crystal  space group  case  experiment  functional  calculated band gap [eV]
In2Al5As6P  R3m  -  -  PBEsol  0.94
RhGa2Al6  P-62m  -  -  PBEsol+DMFT  0.00
MnS₂ (manganese disulfide)  P6₃mc  -  MnS2 (Pa-3): band gap = 2.0 eV (approximate value quoted from Zhou et al.)  LDA  0.00
BaPrAlO₄  Fmm2  -  -  PBEsol  0.00
Sr3Hf2S7  I4/mmm  on the lattice of Ba3Hf2S7  -  r2SCANh  1.54
ScIn2Al2N5  R3m  -  -  LDA  1.03
Sc2InO  R-3m  -  -  r2SCAN  0.00
In₃AlNAs₃  R3m  -  -  HSE06  0.00